DFT results

| formula | space group | case | theory | remark | result | experiment |
|---|---|---|---|---|---|---|
| In2GaNAs2 | P3m1 | - | DFT (PBE) | - | ρ_calc 5.474 g/cm³; mean distance to the closest neighbouring atom 2.396 Å; lattice parameter a 4.015 Å; length of lattice vector c 10.07 Å; average distance from the N site to its 4 nearest neighbors 2.316 Å | - |
| Pb2HfTiO6 | Pmm2 | +1.6% biaxial strain in the (001) plane | DFT (PBE) | - | strain energy 4.122 meV atom⁻¹; average in-plane stress (tensile positive) 3.191 GPa | - |
| WReO6 | - | sheet, under an in-plane biaxial strain of +1.2% | DFT (PBE) | - | computed energy gap 0.0 eV | - |
| VSnS4 | Cmmm | at 3 GPa | DFT (PBEsol) | - | lattice parameter a 7.929 Å; lattice parameter b 7.968 Å; length of lattice vector c 3.709 Å; ρ_calc 4.222 g/cm³; mean distance to the closest neighbouring atom 2.350 Å | - |
| simple cubic Bi | - | - | SCAN | - | cell volume per atom 34 Å³ per atom | Bi (R-3m): volume 35.07 Å³/atom (78 K, diffraction) |
| InF2 | - | sheet | HSEsol | - | computed energy gap 0.0 eV | - |
| ZrMoSe2Te2 | P3m1 | - | PBE+D3(BJ) | - | formation energy -0.7 eV/atom | - |
| AuInSn3 | Cc | uniaxially strained by -1% along [001] | r2SCAN meta-GGA | - | cell volume per atom 25 Å³ per atom | - |
| MgFe2O4 | I4_1/amd | uniaxially strained by -2.4% along [100] | PBEsol+U | - | net magnetic moment μ 0.0 μB/atom | unstrained MgFe2O4 (spinel, Fd-3m): saturation moment per atom 0.157 μB (0 K) |
| WMoS2Se2 | - | sheet | GFN1-xTB (tight binding) | - | computed lowest direct bandgap 1.750 eV | - |
| Ru4GeSi3 | P2_1 | - | r2SCAN meta-GGA | doubtful: the gap is so narrow that the bands may be inverted | hole effective mass (harmonic mean over directions) 1.130 mₑ | - |
| TiAu2 | I4/mmm | under biaxial strain of +1.6% in the (001) plane | DFT (PBEsol) | - | density of states N(E) averaged over approximately EF ± 0.2 eV 0.609 states/eV per atom; mean Fermi velocity ⟨vF⟩ 1.919 10⁵ m/s; near-EF spin polarization 35.03 %; largest atomic spin magnetic moment 0.209 μB; strain energy 6.837 meV atom⁻¹; average in-plane stress (tensile positive) 4.288 GPa | - |